How well do first-principles methods describe NiTi3S6 (R-3)?

Volume
- calculated, AM05: 16.22 Å³/atom
- calculated, PET-OMAD-S (machine-learned potential): 16.03 Å³/atom
- calculated, PET-OMat-S (machine-learned potential): 16.97 Å³/atom
- calculated, r2SCAN: 16.92 Å³/atom
- calculated, BEEF-vdW: 17.2 Å³/atom
- calculated, PBE: 16.98 Å³/atom
- calculated, MACE-MPA-0 (machine-learned potential): 17.09 Å³/atom
- calculated, PET-MAD-S 1.6 (machine-learned potential): 16.93 Å³/atom
- calculated, PBEsol: 15.99 Å³/atom
- calculated, SevenNet-0 (machine-learned potential): 16.89 Å³/atom
- lab: 16.95 Å³/atom (diffraction)

Lattice constant c
- calculated, PBEsol: 16.7 Å
- calculated, r2SCAN: 16.93 Å
- lab: 16.98 Å (diffraction)

Lattice constant a
- calculated, PBEsol: 5.763 Å
- calculated, r2SCAN: 5.883 Å
- lab: 5.88 Å (diffraction)